## ZrHf2C3 (I4/mmm)
DFT-PBE results
DOS within ~0.2 eV of EF: 0.138 states/eV per atom
polarization-averaged intraband plasma energy: 3.095 eV
ωp (basal plane): 3.079 eV
ωp ∥ c: 3.127 eV
bulk resistivity × MFP, directional mean: 32.38 10⁻¹⁶ Ω m²
in-plane ρλ product: 32.96 10⁻¹⁶ Ω m²

## VNb4N5 (I4/mmm)
MACE-MPA-0 (machine-learned potential) results
Voigt–Reuss–Hill shear modulus: 88.91 GPa
VRH-averaged elastic modulus E: 240.3 GPa
C11: 387.4 GPa
C12: 287.3 GPa
C13: 164.8 GPa
C33: 424.7 GPa

## Cs2AgSbCl6 double perovskite (Fm-3m), +5.4% shear strain between [110] and [001]
BLYP results
remark: doubtful
CBM effective mass: 0.37 m₀

## Ni3SiO5 (P4/nmm)
PBE+U results
a: 6.471 Å
c: 4.521 Å

## RuNiAl2 (Pmn21)
MACE-MPA-0 (machine-learned potential) results
remark: doubtful: it relaxed to a cell whose proportions differ from the given one's by over 8%
incompressibility: 130 GPa

## MgSn5O6 (P4mm), +0.75% isotropic strain within the (001) plane
r2SCAN+D3(BJ) results
out-of-plane strain ε⊥ for the (001) orientation: -0.722 %

## Zn2CdCuO4 (Pm)
MACE-MPA-0 (machine-learned potential) results
minimum optical phonon frequency ω_min at the Γ point (imaginary modes negative): 43.80 cm⁻¹

## rock-salt CsF (Fm-3m), +2% isotropic strain within the (001) plane
DFT-PBE results
atomic volume: 29.4 Å³/atom
measured: unstrained CsF (Fm-3m): volume 27.11 Å³/atom (diffraction)

## AuInO (Cmme), P = 9 GPa
DFT-PBEsol results
atomic volume: 16.9 Å³/atom

## cuprite-type Ag2O
DFT-PBE results
heat of formation: -0.09 eV/atom
measured: formation enthalpy -31 kJ/mol, or -0.107 eV/atom (298 K, Kubaschewski thermochemical tables)

## NbFeSe4 (Cm), -1% isotropic strain within the (100) plane
PBE+D3(BJ) results
longest Fe–neighbour distance in the first coordination sphere: 2.431 Å
out-of-plane strain ε⊥ for the (100) orientation: 0.721 %

## AlBiLa2O6 (I4/m)
PET-OMat-S (machine-learned potential) results
minimum optical phonon frequency ω_min at the Γ point (imaginary modes negative): -181.2 cm⁻¹

## ZrTaSi2 (Cmmm)
DFT (LDA) results
calculated Eg: 0.00 eV

## Zr2SrPbO6 (Amm2), with the lattice vectors of BaSrZr2O6
DFT-PBEsol results
calculated direct gap Eg,dir: 3.588 eV

## MoTiSi4 (Amm2), +1.6% strain along [100], no Poisson relaxation
DFT-PBEsol results
avg. NN distance rNN: 2.507 Å
shortest center-to-vertex distance in the Si coordination polyhedron: 2.431 Å
longest Si–neighbour distance in the first coordination sphere: 2.788 Å

## HfSiO4 (Cmmm), -3% isotropic strain within the (001) plane
optB88-vdW results
atomic volume: 9.8 Å³/atom
measured: unstrained HfSiO4 (I41/amd): volume 10.73 Å³/atom (diffraction)

## Zr3GeO8 (I-42m), +0.8% isotropic strain within the (001) plane
HSE06@PBE results
calculated direct gap Eg,dir: 6.149 eV

## Sc3GaN4 (Cmmm)
MACE-MPA-0+D3(BJ) (machine-learned potential) results
Voigt–Reuss–Hill shear modulus: 137.2 GPa
VRH-averaged elastic modulus E: 340.5 GPa
ν_VRH: 0.241
polycrystalline longitudinal elastic wave velocity vl: 8.949 km/s
transverse sound velocity vt of the polycrystalline aggregate: 5.227 km/s
θD^el: 781.4 K

## CeCdCuO4 (I4mm), +1.5% uniaxial strain along [110], other dimensions held
DFT-PBEsol results
DOS within ~0.2 eV of EF: 0.166 states/eV per atom
E_strained − E_unstrained: 2.430 meV atom⁻¹
uniaxial tensile stress (negative in compression): 4.634 GPa

## In4Gd2Sr6O15 (C2)
PBE+U results
a: 17.34 Å
b: 6.019 Å
c: 8.612 Å
conventional unit cell angle β: 90.30 °

## TaYO4 (P-4m2)
DFT-PBEsol results
a: 3.548 Å
c: 5.339 Å
density ρ: 8.251 g/cm3
avg. NN distance rNN: 2.091 Å
shortest center-to-vertex distance in the O coordination polyhedron: 2.014 Å
longest O–neighbour distance in the first coordination sphere: 2.552 Å
measured: TaYO4 (phase not stated): density 7.5 g/cm³ (Nb-activated phosphor)

## Ba3P (P63/mcm), P = 4 GPa
DFT (r2SCAN) results
remark: without LO-TO splitting
highest phonon wavenumber at q = 0 (without LO–TO splitting): 272 cm⁻¹

## Cu2PbGeS4 (I-4), +2.4% biaxial strain in the (001) plane, other dimensions held
DFT (r2SCAN) results
minimum optical phonon frequency ω_min at the Γ point (imaginary modes negative): 47.00 cm⁻¹

## half-Heusler TaFeSb (F-43m), +1% biaxial strain in the (001) plane
WC results
remark: doubtful
CBM effective mass: 0.34 m₀